Computed values

At the MACE-MPA-0 (machine-learned potential) level, Zr$_{4}$CrCN$_{4}$ (Imm2, no. 44) shows a lowest optical phonon at the zone centre (negative if imaginary) of 95.20 cm⁻¹.
As measured, C (Fd-3m) has a volume of 5.67 Å³/atom (303 K, diffraction). At the r2SCAN level, carbon (Cmcm, no. 63) shows a volume of 6.1 Å³/atom.
At the MACE-MPA-0 (machine-learned potential) level, RbCoO$_{6}$Cl (P312, no. 149) shows a volume of 14.0 Å³/atom.
According to r2SCAN+rVV10, TiCo$_{2}$Ge (P4/mmm, no. 123) (remark: doubtful: a missing or small moment may come from starting with too little spin, or none) has a density of states within about 0.4 eV of the Fermi level of 0.820 states/eV per atom.
At the MACE-MPA-0 (machine-learned potential) level, BaBiS$_{3}$ (Pm-3m, no. 221) shows a longitudinal speed of sound in a polycrystal of 3.828 km/s, a transverse speed of sound in a polycrystal of 1.854 km/s and an elastic Debye temperature of 200.9 K.
At the LDA level, CrVZrN$_{3}$ (P3m1, no. 156) shows a net magnetic moment of 0.32 μB/atom.
According to MACE-MPA-0 (machine-learned potential), MoCo$_{2}$Ti (I4/mmm, no. 139) has a formation energy of -0.13 eV/atom.
According to HSE06+D3(BJ), Hf$_{2}$VSe$_{4}$Te$_{2}$ (C2/m, no. 12) (external pressure of 3 GPa) has a net magnetic moment of 0.20 μB/atom.
According to HSE06, RuAsP (P2/m, no. 10) has a computed smallest direct gap of 1.576 eV.
At the r2SCAN level, Hf$_{3}$Zr$_{2}$N$_{4}$ (C2/m, no. 12) (external pressure of 2.5 GPa) shows a volume of 12.9 Å³/atom.
According to r2SCAN, BaSr$_{2}$CaMg$_{4}$Co$_{4}$Ge$_{8}$ (I4/mmm, no. 139) has a formation energy of -0.15 eV/atom.
At the LDA level, InGaB2N4 (P3m1) shows a computed band gap of 0.67 eV.
According to PBEsol, Ga$_{7}$N$_{5}$P$_{2}$ (R3m, no. 160) has a formation energy of -0.34 eV/atom.
At the r2SCAN level, Cu$_{3}$Al (P6$_{3}$/mmc, no. 194) ((10-10)-plane biaxial strain: -0.75%) shows a computed band gap of 0.00 eV.
According to PBEsol+DMFT, RbFeGaF$_{6}$ (P312, no. 149) has a largest lasting moment of a d shell in the paramagnet of 3.925 μB and a largest instantaneous moment of a d shell of 3.935 μB.
At the r2SCAN level, Ti$_{4}$Si$_{2}$SnPb (P2/m, no. 10) shows a formation energy of -0.29 eV/atom.
According to HSE06, Hf4CN2 (P1) (P1 order with 75% unlike pairs) (remark: doubtful: it includes the strain energy of another functional's geometry) has a formation energy of -1.33 eV/atom.
At the PBEsol level, corundum-type vanadium sesquioxide ((11-20)-plane biaxial strain: +0.5%) shows a net magnetic moment of 0.44 μB/atom.
According to r2SCAN, ErAgTe$_{2}$ (P-42$_{1}$m, no. 113) (external pressure of 1 GPa) has a density of states within about 0.2 eV of the Fermi level of 1.014 states/eV per atom, a spin polarisation near the Fermi level of -97.00 % and a largest spin moment on one atom of 2.899 μB.
At the r2SCAN level, LaPdP (P63/mmc) shows a formation energy of -1.45 eV/atom.
According to SCAN, Fe$_{6}$CoNi (P-6m2, no. 187) has a net magnetic moment of 2.36 μB/atom.
According to PBEsol+DMFT, K$_{2}$FeSe$_{2}$ (Ibam, no. 72) has a computed band gap of 1.49 eV.
According to r2SCAN, CdCu$_{4}$S$_{5}$ (I-4, no. 82) has a density of states within about 0.2 eV of the Fermi level of 0.719 states/eV per atom.
At the PET-MAD-S 1.6+D3(BJ) (machine-learned potential) level, Li$_{2}$MgI$_{4}$ (Cmmm, no. 65) shows a shear modulus (Hill average) of 14.60 GPa, a Young's modulus (Hill average) of 35.30 GPa, a Poisson's ratio (Hill average) of 0.209, a longitudinal speed of sound in a polycrystal of 3.007 km/s, a transverse speed of sound in a polycrystal of 1.823 km/s and an elastic Debye temperature of 194.2 K.
According to HSEsol, Mn$_{6}$GaGe (P4/mmm, no. 123) ((100)-plane biaxial strain: -1%) has a density of states within about 0.2 eV of the Fermi level of 0.352 states/eV per atom, a spin polarisation near the Fermi level of 20.83 % and a largest spin moment on one atom of 4.411 μB.
In experiments on Nb2O5 (α), the electron mass is 4 m_e (oxygen-deficient, n-type, Seebeck effect). At the PBEsol level, niobium pentoxide (C2/m, no. 12) (remark: doubtful: a label or description may not fit the structure that was computed) shows a mean electron effective mass of 0.71 m_e.
At the HSE06+D3 level, copper(I) dicyanamide (Cmcm, no. 63) (uniaxially strained by -1% along [001]) shows a computed smallest direct gap of 4.156 eV.
According to vdW-DF-C09, BaLi$_{2}$Ga (R-3m, no. 166) has a bulk modulus of 22 GPa.
At the r2SCAN+D3(BJ) level, Ti3PtS8 (R-3m) (+3% biaxial strain in the (0001) plane) shows an energy relative to the unstrained cell of 15.33 meV/atom and a mean in-plane stress, positive in tension of 4.217 GPa.
At the HSE06 level, Sc4C3 (I-43d) (+0.5% biaxial strain in the (001) plane) shows a volume of 13.5 Å³/atom.
According to SevenNet-l3i5 (machine-learned potential), LuCu2O4 (I41/a) (-2% uniaxial strain along [001]) has a volume of 10.6 Å³/atom.
According to PBEsol, LaV2 (P6/mmm) (remark: not the ground state; doubtful) has a density of 6.726 g/cm³, a mean distance to the nearest neighbour of 2.698 Å, a lattice constant a of 4.326 Å, a lattice constant c of 3.669 Å and a mean distance from the La site to its 2 nearest neighbours of 3.099 Å.